MoTiS4 in R3m, #160, -1.6% uniaxial strain along [1-100] by rVV10 (remark: without LO-TO splitting) -> top optical phonon 426 cm-1
Li2KF3 in Immm, #71, -0.8% biaxial strain in the (010) plane by r²SCAN (remark: without LO-TO splitting) -> top optical phonon 506 cm-1
GaCuPdIr in F-43m, #216, -1% biaxial strain in the (001) plane by HSE (remark: without LO-TO splitting) -> top optical phonon 221 cm-1
TiAl3-type InPd3 in I4/mmm, #139, +2% biaxial strain in the (110) plane, other dimensions held by PET-OMAD-S (machine-learned potential) (remark: without LO-TO splitting) -> top optical phonon 181 cm-1
L21 SnCo2Sc, +3% biaxial strain in the (001) plane by r²SCAN (remark: without LO-TO splitting) -> top optical phonon 272 cm-1
gallium(III) nitride (GaN), +1% biaxial strain in the (10-10) plane by GFN1-xTB (tight binding) (remark: without LO-TO splitting) -> top optical phonon 449 cm-1; vs experiment: unstrained GaN (P63mc): highest zone-centre phonon 692 cm⁻¹ (300 K, inelastic x-ray scattering)
MoSi2-type PdTi2 in I4/mmm, #139, -1.5% biaxial strain in the (110) plane by PET-MAD-S 1.6 (machine-learned potential) (remark: without LO-TO splitting) -> top optical phonon 323 cm-1
ReV3 in P4/mmm, #123 by HSE (remark: without LO-TO splitting) -> top optical phonon 349 cm-1
ZrRh2 in P63/mmc by SevenNet-0 (machine-learned potential) (remark: without LO-TO splitting) -> top optical phonon 161 cm-1
NiGe in Pmmn by PET-MAD-S 1.6 (machine-learned potential) (remark: without LO-TO splitting) -> top optical phonon 298 cm-1
Si7C in Pm, #6 by r²SCAN (remark: without LO-TO splitting) -> top optical phonon 699 cm-1
BiNaK2 in P63/mmc, #194, -3% biaxial strain in the (0001) plane, other dimensions held by MACE-MPA-0 (machine-learned potential) (remark: without LO-TO splitting) -> top optical phonon 154 cm-1
GaAl3InCuO8 in R3m, #160, -1.5% biaxial strain in the (0001) plane by r²SCAN (remark: without LO-TO splitting) -> top optical phonon 800 cm-1
Ta4NiCo in I422 by HSE (remark: without LO-TO splitting) -> top optical phonon 339 cm-1
Zn2AuCaSi in I4mm, #107 by GGA-PBEsol (remark: without LO-TO splitting) -> top optical phonon 342 cm-1
Sn2Cu in Pnnm, #58 by MACE-MPA-0 (machine-learned potential) (remark: doubtful: it relaxed to a cell whose proportions differ from the given one's by over 8%; without LO-TO splitting) -> top optical phonon 188 cm-1